LaAg3Al4O12 [Im-3] was studied in HSE, where its calculated E_g (direct) equals 2.73 eV. TiSrBaO₄ [P4/nmm, no. 129] was studied in HSE, where its calculated E_g (direct) equals 3.59 eV and its calculated band gap in the presence of spin-orbit coupling equals 3.47 eV. Within HSE, TiLi₂N₂ [I4₁/acd, no. 142] is found to have a calculated E_g (direct) of 2.70 eV. Experimentally, AlN (F-43m) has a smallest direct gap of 5.93 eV (film, spectroscopic ellipsometry). aluminium nitride (AlN) [Cmc2₁, no. 36] was studied in r²SCAN, where its calculated E_g (direct) equals 4.74 eV. Experimentally, NaSbTe2 (alloy, Fm-3m) has a band gap of 0.47 eV. NaSbTe₂ [C2/c, no. 15] was studied in HSE, where its calculated E_g (direct) equals 0.65 eV and its calculated band gap in the presence of spin-orbit coupling equals 0.51 eV. Within HSE, MoAs₂Te₂ [P3, no. 143] is found to have a calculated E_g (direct) of 1.28 eV and a calculated band gap in the presence of spin-orbit coupling of 1.10 eV. Within HSE, barium trimolybdate (BaMo₃O₁₀) [P2₁/c, no. 14] is found to have a calculated E_g (direct) of 3.91 eV, a calculated band gap in the presence of spin-orbit coupling of 3.88 eV, a mass per unit volume of 4.88 g/cm3 and an energy relative to competing phases of 18 meV atom⁻¹. Within HSE, BaCa₂O₆ [P1̄, no. 2] is found to have a calculated E_g (direct) of 5.01 eV and a calculated band gap in the presence of spin-orbit coupling of 4.98 eV.